Computed values

r2SCAN+U predicts that Ca4Fe9O17 in P1, No. 1 has an E_form of -2.1 eV atom⁻¹. Boltzmann equation in r2SCAN+rVV10 gives ordered Mg0.2Zn0.8S in P3m1, No. 156 a ratio of κ_L in the most conductive direction to that in the least conductive at room temperature (Boltzmann transport, r²SCAN) of 1.89, a smallest principal value of the lattice thermal conductivity tensor at room temperature from the Boltzmann transport equation with r²SCAN of 12.68 W/m·K, an average phonon broadening relative to mode frequency at room temperature from the BTE with the r2SCAN functional of 1.54 % and an average κ_L at room temperature (BTE, r2SCAN) of 20.17 W/m·K. r²SCAN gives antiperovskite Ca3OPb in Pm-3m, No. 221 a shear modulus μ of 50 GPa and a Young modulus of 117 GPa. HSE06 predicts that barium triselenide in P-421m, No. 113 (temperature: 300) has a lattice thermal conductivity along the c axis at room temperature (BTE, HSE06) of 0.80 W/m·K. Measurements on it find a thermal conductivity of 1.07 W/(m K) (polycrystal, 295 K, total thermal conductivity of a semiconductor). a learned potential gives Ga2GeS in I-42d, No. 122 (pair: Ge S) a minimum MLIP antisite pair formation energy (cells relaxed with the MLIP, not with DFT) of 0.99 eV and a lowest alternative site-ordering energy with the crystal as zero, by MLIP on cells optimised with the MLIP and not DFT (smallest cells, or any cell when clearly below zero) of 29 meV atom⁻¹. r2SCAN+rVV10 predicts that Cu2SiTe3 in Cc, No. 9 has an E_form of -0.1 eV atom⁻¹. r²SCAN gives BaIn6Zn in P4/mmm, No. 123 a mean atomic volume of 28 A^3/atom. optB86b-vdW gives YSb3Te6 in R3m a magnetic moment of 0.0 μB per atom.